Computed values

At the HSE level, AuInCl4 in No. 12 (under an applied pressure of 0.5 GPa) shows a theoretical band gap of 2.2 eV.
According to HSE, Nd2NiO4 in No. 139 (under an applied pressure of 9 GPa) (remark: not the ground state) has a theoretical band gap of 0.0 eV.
According to r²SCAN, nickel monosilicide in No. 59 (ε_[010] = -1.2%, uniaxial) has a theoretical band gap of 0.0 eV. When unstrained NiSi (Pnma) is measured, the band gap is 0 eV (metallic, no gap).
At the GGA-PBE level, NbMoS2Se2 in No. 187 (under an applied pressure of 6 GPa) shows a theoretical band gap of 0.0 eV.
According to SCAN, wolfram ((001)-plane biaxial strain: +2%, cell clamped out of plane) has a theoretical band gap of 0.0 eV. As measured, unstrained W (Im-3m) has a band gap of 0 eV (a metal, no gap).
At the DFT-LDA level, wüstite (iron monoxide) ((111)-plane biaxial strain: +2.4%, cell clamped out of plane) shows a theoretical band gap of 0.0 eV.
According to r2SCAN+rVV10, Al4PAs3 in Amm2 (+5.4% shear strain between [001] and [010]) has a theoretical band gap of 1.3 eV.
According to GGA-PBE, NaNbOH3 in No. 2 (under an applied pressure of 6 GPa) has a theoretical band gap of 0.0 eV.
According to GGA-PBEsol, MgCdTe2 in No. 123 has a theoretical band gap of 0.0 eV.
According to GGA-PBE, ScTaNb2Mn2 in Imm2 has a theoretical band gap of 0.0 eV.
At the HSE level, In3PAs2 in No. 156 shows a theoretical band gap of 0.2 eV. Measurements on In3PAs2 (alloy, F-43m) find a band gap of 0.7 eV (0 K, transmission edge and photoluminescence).
According to MS2, L12 Ni3Ge in No. 221 (using the Ni3Si cell parameters) has a theoretical band gap of 0.0 eV.
According to HSE06@PBE, Sb2Se2Te in R-3m has a theoretical band gap of 0.5 eV.
At the GGA-PBE level, cubic Laves phase LaIr2 (using the SrIr2 cell parameters) shows a theoretical band gap of 0.0 eV. In the lab, unstrained LaIr2 (Fd-3m) shows a band gap of 0 eV (a metal, no gap).
According to HSE06@PBE, Y2C2N4O in No. 15 ((001)-plane biaxial strain: +1%, cell clamped out of plane) has a theoretical band gap of 4.8 eV.
According to GGA-PBEsol, zinc blende ZnS has a theoretical band gap of 2.1 eV. As measured, it has a band gap of 3.7 eV (zinc blende).
According to HSE06@PBE, orthorhombic zinc silicon nitride in No. 33 ((010)-plane biaxial strain: -1%) has a theoretical band gap of 4.7 eV.
According to HSE, a sheet of VReS4 (-1% biaxial strain in its plane) has a theoretical band gap of 1.9 eV.
At the GGA-PBE level, Ca2ZnN2 in I4/mmm shows a theoretical band gap of 0.7 eV. In experiments on it, the band gap is 1.6 eV (crystalline Ca2ZnN2, powder).
According to rev-vdW-DF2, In2Ge2O5 in P-3m1 has a theoretical band gap of 0.3 eV.
At the B3PW91 level, Ge3Si in No. 156 ((0001)-plane biaxial strain: -4.5%, cell clamped out of plane) shows a theoretical band gap of 1.1 eV.
According to GGA-PBEsol, In7P6As in No. 160 has a theoretical band gap of 0.3 eV.
According to PBE+D3(BJ), a 2D form of Bi2Se2Te (+0.75% in-plane biaxial strain) has a theoretical band gap of 1.1 eV.
According to rev-vdW-DF2, MnFeBr6 in R3 has a theoretical band gap of 0.0 eV.